{"compound": "nickel molybdenum fluoride (NiMoF6)", "space_group": "R-3, No. 148", "method": "WC", "remark": "doubtful: the gap is so narrow that the bands may be crossed or inverted", "calculated Eg [eV]": 0.04}
{"compound": "Hf2VSe4Te2", "space_group": "P3m1, No. 156", "method": "r²SCAN+D3(BJ)", "calculated Eg [eV]": 0.00}
{"compound": "Ga2AsSb", "space_group": "P-4m2, No. 115", "method": "B1WC", "calculated Eg [eV]": 0.73, "observed": "GaAs0.5Sb0.5 (alloy, F-43m): band gap = 0.81 eV"}
{"compound": "anti-CdI2-type Ti2O", "system": "+2% uniaxial deformation along [1-100], cell otherwise fixed", "method": "HSE06", "calculated Eg [eV]": 0.00}
{"compound": "CsKH2I4", "space_group": "I422, No. 97", "system": "under 2 GPa", "method": "r²SCAN", "calculated Eg [eV]": 4.01}
{"compound": "Ta2WSiC4", "space_group": "P3m1", "system": "+0.8% biaxial strain in the (0001) plane", "method": "OFR2", "calculated Eg [eV]": 0.00}
{"compound": "SrLuCuSe3", "space_group": "Cmcm", "method": "optB88-vdW", "calculated Eg [eV]": 1.14}
{"compound": "aluminum selenide (Al2Se5)", "space_group": "I4/m, No. 87", "system": "uniaxially strained by +2% along [100]", "method": "HSE06", "calculated Eg [eV]": 2.30}
{"compound": "Fr6S2IBr", "space_group": "P-6m2, No. 187", "method": "HSE12", "calculated Eg [eV]": 2.56}
{"compound": "Ca2Mg4Pd3Pt intermetallic", "space_group": "Amm2, No. 38", "method": "r²SCAN", "calculated Eg [eV]": 0.00}
{"compound": "rhombohedral KNbO3", "space_group": "R3m", "system": "+3% uniaxial strain along [11-20]", "method": "HSE06", "calculated Eg [eV]": 3.60}
{"compound": "copper yttrium telluride (CuYTe2)", "space_group": "R3m, No. 160", "system": "cell parameters taken from CuInTe2", "method": "HSE06", "calculated Eg [eV]": 0.90, "observed": "unstrained CuYTe2 (low-temperature trigonal, P-3m1): band gap = 0.6 eV (ceramic)"}
{"compound": "Cd5S2Te3", "space_group": "R3m, No. 160", "method": "HSEsol", "calculated Eg [eV]": 0.78}
{"compound": "tin lead silicide (Sn2Pb3Si3)", "space_group": "Amm2, No. 38", "method": "HSE06", "calculated Eg [eV]": 0.00}
{"compound": "SrLaAgAl intermetallic", "space_group": "F-43m, No. 216", "method": "WC", "calculated Eg [eV]": 0.00}
{"compound": "ZrGeO4", "space_group": "I41/a, No. 88", "system": "+0.8% equibiaxial strain in (100)", "method": "LDA", "calculated Eg [eV]": 3.79}